First-principles data

At the PET-MAD-S 1.6 (machine-learned potential) level, AgAlTe2 (silver aluminum ditelluride) [P3m1] shows a lowest optical phonon frequency at Γ (imaginary shown as negative) of 31.62 cm-1.
According to DFT (PBEsol), EuCo2As2 [I4/mmm] has a lattice parameter a of 3.958 Å, a unit cell dimension c of 10.21 Å, a ρ of 8.713 g/cm³, a mean nearest-neighbour (NN) spacing of 2.467 Å and a separation of the closest pair of atoms of 2.304 Å. When EuCo2As2 (I4/mmm) is measured, a = 3.929, c = 11.512 Å (ThCr2Si2 type, single crystal, 293 K, single-crystal X-ray diffraction).